First-principles data

## VMnFeAl [#216]
GGA-PBEsol results
lattice parameter along the a axis: 5.686 Å
volumetric mass density: 6.817 g/cm3
mean nearest-neighbor separation: 2.462 Å

## rhombohedral LaCrO3
r²SCAN results
lattice parameter along the a axis: 5.534 Å
lattice parameter c: 13.28 Å
volumetric mass density: 6.756 g/cm3
mean nearest-neighbor separation: 2.064 Å
expt.: a = 5.53, c = 13.354 Å (diffraction); LaCrO3 (perovskite, Pnma): density = 6.773 g/cm³ (from unit-cell volume)

## Y6ScInN8 [P2/m], -1.5% biaxial strain in the (100) plane
r²SCAN results
lattice parameter along the a axis: 5.980 Å
unit cell dimension b: 3.364 Å
lattice parameter c: 11.07 Å
volumetric mass density: 6.087 g/cm3
mean nearest-neighbor separation: 2.365 Å
shortest Sc nearest-neighbour distance: 2.297 Å

## Ni3In2Se2 shandite, uniaxial [1-100] strain of -0.5%
GGA-PBEsol results
lattice parameter along the a axis: 5.332 Å
lattice parameter c: 14.10 Å
volumetric mass density: 8.060 g/cm3
mean nearest-neighbor separation: 2.403 Å
shortest Ni nearest-neighbour distance: 2.271 Å
distance from nickel to the furthest atom in its first coordination sphere: 2.271 Å
expt.: unstrained Ni3In2Se2 (R-3m): a = 5.43, c = 14.24 Å (295 K, powder XRD)

## Sc2CuGeO5 [P3m1]
r²SCAN+rVV10 results
lattice parameter along the a axis: 3.207 Å
lattice parameter c: 11.98 Å
volumetric mass density: 4.762 g/cm3
mean nearest-neighbor separation: 2.101 Å

## TaCr2 [Fd-3m]
r²SCAN results
lattice parameter along the a axis: 6.894 Å
volumetric mass density: 11.55 g/cm3
mean nearest-neighbor separation: 2.577 Å
expt.: a = 6.961 Å (low-temperature, MgCu2 type); TaCr2 (phase not stated): density = 11.23 g/cm³ (X-ray density)

## Pb2In2S3Po2 [P-3m1], +1.6% biaxial strain in the (0001) plane
r²SCAN+rVV10 results
lattice parameter along the a axis: 4.259 Å
lattice parameter c: 16.48 Å
volumetric mass density: 7.428 g/cm3
mean nearest-neighbor separation: 2.949 Å
shortest Po nearest-neighbour distance: 2.924 Å
distance from polonium to the furthest atom in its first coordination sphere: 2.924 Å

## Ti3Al7 [#12], -2.4% isotropic strain within the (001) plane
r²SCAN results
lattice parameter along the a axis: 14.13 Å
unit cell dimension b: 3.801 Å
lattice parameter c: 5.699 Å
volumetric mass density: 3.652 g/cm3
mean nearest-neighbor separation: 2.683 Å
shortest Ti nearest-neighbour distance: 2.670 Å

## Sr2Pt4AgSb3 [#115], uniaxial [001] strain of -1.5%
r²SCAN results
lattice parameter along the a axis: 4.692 Å
lattice parameter c: 10.33 Å
volumetric mass density: 10.43 g/cm3
mean nearest-neighbor separation: 2.797 Å
shortest Pt nearest-neighbour distance: 2.570 Å
distance from platinum to the furthest atom in its first coordination sphere: 2.682 Å

## ZnSnSeTe [#156]
r²SCAN+rVV10 results
lattice parameter along the a axis: 4.116 Å
lattice parameter c: 15.96 Å
volumetric mass density: 5.541 g/cm3
mean nearest-neighbor separation: 2.657 Å

## Ca2Ir4ZnSi3 [#115]
r²SCAN results
lattice parameter along the a axis: 4.120 Å
lattice parameter c: 9.942 Å
volumetric mass density: 9.825 g/cm3
mean nearest-neighbor separation: 2.548 Å

## NbF5 [#85], at 6 gigapascals
HSE06+D3 results
lattice parameter along the a axis: 5.864 Å
lattice parameter c: 4.107 Å
volumetric mass density: 4.418 g/cm3
mean nearest-neighbor separation: 1.851 Å
shortest F nearest-neighbour distance: 1.847 Å
distance from fluorine to the furthest atom in its first coordination sphere: 1.875 Å
expt.: NbF5 (monoclinic, C2/m) at ambient pressure: density = 3.54 g/cm³ (calculated from X-ray cell)